Calculated properties

* tetragonal CFe2Li2S (P4mm, tetragonal): MACE-MPA-0 (machine-learned potential) lowest optical phonon at the zone centre (negative if imaginary) 192.2 cm⁻¹
* alpha-quartz-type CO2: PET-OMat-S (machine-learned potential) lowest optical phonon at the zone centre (negative if imaginary) 195.0 cm⁻¹
* wurtzite InP (P63mc), +4.5% uniaxial strain along [0001], other dimensions held: r2SCAN lowest optical phonon at the zone centre (negative if imaginary) 58.56 cm⁻¹
* rhombohedral ordered RuGe0.75Si0.25 (R3, rhombohedral): PET-MAD-S 1.6 (machine-learned potential) lowest optical phonon at the zone centre (negative if imaginary) 108.4 cm⁻¹
* orthorhombic AsIn3Sb2 (Imm2, orthorhombic): PBEsol lowest optical phonon at the zone centre (negative if imaginary) 34.00 cm⁻¹
* trigonal Al2Cu (P-3m1, trigonal): LDA lowest optical phonon at the zone centre (negative if imaginary) 162.3 cm⁻¹
* KI, sheet: PBEsol lowest optical phonon at the zone centre (negative if imaginary) 23.99 cm⁻¹
* AlNbO4 (Cmmm), +1.6% biaxial strain in the (010) plane: PBE lowest optical phonon at the zone centre (negative if imaginary) -95.36 cm⁻¹, mean electronic relative permittivity 5.209, long-wavelength refractive index (mean over directions) 2.282
* orthorhombic O8Sn3Ti (Immm, orthorhombic), -4.5% strain along [100], no Poisson relaxation: PBE lowest optical phonon at the zone centre (negative if imaginary) 87.75 cm⁻¹
* CaF2-type CoSi2, biaxial ε∥ = -2.25%, (110) plane: PET-MAD-S 1.6 (machine-learned potential) lowest optical phonon at the zone centre (negative if imaginary) 307.4 cm⁻¹
* ThNi2 (Fd-3m): r2SCAN lowest optical phonon at the zone centre (negative if imaginary) 88.66 cm⁻¹
* cubic Cd3In (Pm-3m, cubic): PET-OMat-S (machine-learned potential) lowest optical phonon at the zone centre (negative if imaginary) 47.55 cm⁻¹
* tetragonal BaPd2Sb2 (P4/mmm, tetragonal): PET-OMat-S (machine-learned potential) lowest optical phonon at the zone centre (negative if imaginary) 46.47 cm⁻¹
* tetragonal BeO4Se (I-4, tetragonal), using the BeSO4 cell parameters: PBEsol lowest optical phonon at the zone centre (negative if imaginary) 191.2 cm⁻¹, mean electronic relative permittivity 2.997, long-wavelength refractive index (mean over directions) 1.731, birefringence (extraordinary less ordinary index) 0.027 [observed: unstrained BeO4Se (phase not stated): refractive index 1.542 (at 589 nm, only one index listed)]
* ZrTi2Nb2N5 (R3m): PET-MAD-S 1.6 (machine-learned potential) lowest optical phonon at the zone centre (negative if imaginary) 104.0 cm⁻¹
* trigonal HgMg2S2Se (P3m1, trigonal): PBEsol lowest optical phonon at the zone centre (negative if imaginary) 31.47 cm⁻¹
* rhombohedral NbO4Ti (R-3m, rhombohedral): MACE-MPA-0 (machine-learned potential) lowest optical phonon at the zone centre (negative if imaginary) 44.09 cm⁻¹
* CuPt-ordered Ga0.5Al0.5As (R3m, rhombohedral), uniaxial strain ε = +3% along [1-100]: PBE lowest optical phonon at the zone centre (negative if imaginary) 64.58 cm⁻¹
* trigonal ordered ZnS0.25Se0.5Te0.25 (P3m1, trigonal): r2SCAN lowest optical phonon at the zone centre (negative if imaginary) 38.57 cm⁻¹
* hexagonal PbTe (P63/mmc, hexagonal), biaxial ε∥ = -1.5%, (0001) plane: PBE lowest optical phonon at the zone centre (negative if imaginary) -28.31 cm⁻¹
* hexagonal ordered Ta0.5Nb0.5N (P-6m2, hexagonal): PBEsol lowest optical phonon at the zone centre (negative if imaginary) 150.3 cm⁻¹
* orthorhombic C2PbSi2Sn (Imm2, orthorhombic): PET-OMAD-S (machine-learned potential) lowest optical phonon at the zone centre (negative if imaginary) -34.93 cm⁻¹
* diamond (C), biaxial ε∥ = +1%, (110) plane: AIREBO (force field) lowest optical phonon at the zone centre (negative if imaginary) 1567 cm⁻¹
* Al3PAs2 (I-4m2), +2.25% uniaxial strain along [100], other dimensions held: LDA lowest optical phonon at the zone centre (negative if imaginary) 92.00 cm⁻¹, mean electronic relative permittivity 9.221, long-wavelength refractive index (mean over directions) 3.037
* dolomite-type B2CaO6Sn: PBEsol lowest optical phonon at the zone centre (negative if imaginary) 164.0 cm⁻¹, mean electronic relative permittivity 3.327, long-wavelength refractive index (mean over directions) 1.824, birefringence (extraordinary less ordinary index) -0.145 [observed: refractive index 1.66 (at 589 nm, along c, mineral optical data), size of the birefringence 0.118 (nordenskioldine)]
* trigonal ordered Ge0.25Si0.75 (P3m1, trigonal), uniaxial strain ε = -1.6% along [0001]: PBE lowest optical phonon at the zone centre (negative if imaginary) 80.64 cm⁻¹
* 1T-S2Ta (P-3m1, trigonal), uniaxial strain ε = +0.5% along [1-100]: LDA lowest optical phonon at the zone centre (negative if imaginary) 228.6 cm⁻¹
* InGa2P3 (P3m1), +1% biaxial strain in the (0001) plane: PBEsol lowest optical phonon at the zone centre (negative if imaginary) 55.36 cm⁻¹
* Co2Pt2TiGe (P-6m2): MACE-MPA-0 (machine-learned potential) lowest optical phonon at the zone centre (negative if imaginary) -47.88 cm⁻¹
* InAlSb2 (I-42d), +3% biaxial strain in the (001) plane: PBEsol lowest optical phonon at the zone centre (negative if imaginary) 46.16 cm⁻¹
* orthorhombic ordered W0.75Mo0.25O3 (Pmm2, orthorhombic), biaxial ε∥ = +1.6%, (001) plane: PET-MAD-S 1.6 (machine-learned potential) lowest optical phonon at the zone centre (negative if imaginary) -237.1 cm⁻¹
* Se2Sn, 2D slab, uniaxial strain of +2.4% in the sheet plane, transverse to the shortest primitive vector: PET-OMat-S (machine-learned potential) lowest optical phonon at the zone centre (negative if imaginary) 102.3 cm⁻¹